rev-vdW-DF2 predicts that ScB2N3 (space group C2/m) (remark: doubtful: the cells may differ in a second way, such as a distortion that only some of them made, so their differences needn't come from the stated change) has a harmonic mean of the directional hole effective masses of 2.011 m0. r2SCAN gives rhombohedral MgO6Si2Zn (space group R3, no. 146) (at 6 GPa) a calculated band-gap energy of 5.72 eV. r2SCAN predicts that monoclinic ordered Si2.5Ge0.5N4 (space group Cc, no. 9) has a calculated band-gap energy of 4.85 eV. PET-OMat-S (machine-learned potential) gives MnP-type FeP (space group Pnma) (-2% biaxial strain in the (010) plane) a volume of 11.2 Å³ per atom. As measured, unstrained FeP (Pnma) has a volume of 11.80 Å³/atom (diffraction). PBEsol gives hexagonal MoNbS4 (space group P-6m2, no. 187) (uniaxial strain ε = -0.5% along [1-100]) a calculated band-gap energy of 0.00 eV. MACE-MPA-0 (machine-learned potential) gives monoclinic Cu4Ga3InO8 (space group C2/m, no. 12) (remark: without LO-TO splitting) a highest Γ-point phonon frequency of 662 cm^-1. PBEsol gives rhombohedral CNNb2 (space group R-3m, no. 166) a length of lattice vector a of 3.127 Å, a cell length c of 15.34 Å, a mass density of 8.122 g/cm^3 and an average nearest-neighbor distance of 2.187 Å. PET-OMat-S (machine-learned potential) gives trigonal CoPd (space group P3m1, no. 156) (uniaxial strain ε = +2.4% along [0001]) a volume of 13.5 Å³ per atom. WC predicts that cubic HfKLaO6Ru (space group F-43m, no. 216) has a magnetization M of 0.19 μ_B/atom. GFN1-xTB (tight binding) predicts that hexagonal tungsten(IV) sulfide (space group P63/mmc, no. 194) (+3% biaxial strain parallel to (0001)) has a calculated band-gap energy of 1.19 eV. When unstrained WS2 (P63/mmc) is measured, the band gap is 1.4 eV (indirect, bulk). PBEsol gives rhombohedral AsGaInSb (space group R3m, no. 160) an enthalpy of formation of -0.17 eV atom⁻¹. PBE predicts that PtRu2GaAl2 (space group Cmmm) has a largest Ga–ligand distance in the first coordination shell of 2.629 Å. r2SCAN gives Li2MgPb (space group P63/mmc) (+2.4% biaxial strain in the (10-10) plane) an energy relative to the unstrained structure of 4.848 meV atom⁻¹ and an average in-plane stress (tensile positive) of 1.375 GPa. MACE-MPA-0 (machine-learned potential) gives monoclinic CoFeK2Se4 (space group C2, no. 5) (-1.2% biaxial strain parallel to (001)) an energy relative to the unstrained structure of 0.759 meV atom⁻¹ and an average in-plane stress (tensile positive) of -0.365 GPa. LDA gives monoclinic Br2Cl2Ta (space group Cm, no. 8) (at 3 GPa) a calculated smallest direct gap of 0.896 eV. MACE-MPA-0 (machine-learned potential) gives trigonal AlAs2NP2 (space group P3m1, no. 156) (remark: doubtful: it relaxed to a cell whose proportions differ from the given one's by over 8%; without LO-TO splitting) a highest Γ-point phonon frequency of 427 cm^-1. revPBE+D3(BJ) gives Sn2GeSiO8 (space group P2/m) (+3% biaxial strain in the (001) plane) a volume of 10.8 Å³ per atom. PET-OMat-S (machine-learned potential) gives rhombohedral CdINZn (space group R3m, no. 160) a second-order elastic constant C11 of 99.74 GPa, a second-order elastic constant C12 of 45.05 GPa, a second-order elastic constant C13 of 12.91 GPa, a second-order elastic constant C33 of 36.03 GPa and a second-order elastic constant C44 of -29.47 GPa. SevenNet-l3i5 (machine-learned potential) predicts that rhombohedral ordered Ga0.5Al1.5O3 (space group R-3, no. 148) has a bulk modulus B0 of 177 GPa. PBE gives hexagonal AlIn2O6Sc (space group P-6m2, no. 187) (remark: doubtful) a harmonic mean of the directional hole effective masses of 2.676 m0. PET-OMAD-S (machine-learned potential) gives orthorhombic dipotassium triselenide (space group Pnma, no. 62) an enthalpy of formation of -0.81 eV atom⁻¹. PBEsol predicts that trigonal AuCuSn2 (space group P-3m1, no. 164) (+1.5% biaxial strain parallel to (10-10)) has a DOS within ~0.2 eV of EF of 0.328 states/eV per atom, a mean magnitude of the group velocity on the Fermi surface of 11.17 10⁵ m/s, an energy relative to the unstrained structure of 2.939 meV atom⁻¹ and an average in-plane stress (tensile positive) of 1.685 GPa. PET-MAD-S 1.6 (machine-learned potential) predicts that trigonal B3NP2 (space group P3m1, no. 156) has a G_Hill of 146.6 GPa, a polycrystalline Young's modulus (Hill) of 354.6 GPa, a second-order elastic constant C11 of 359.2 GPa, a second-order elastic constant C12 of 145.5 GPa, a second-order elastic constant C13 of 67.51 GPa and a second-order elastic constant C33 of 559.0 GPa. PBE predicts that cubic Ba2O6RuTa (space group Fm-3m, no. 225) has a DOS within ~0.2 eV of EF of 0.358 states/eV per atom, a DOS spin polarization near EF of -87.03 % and a largest on-site spin moment of 0.748 Bohr magnetons.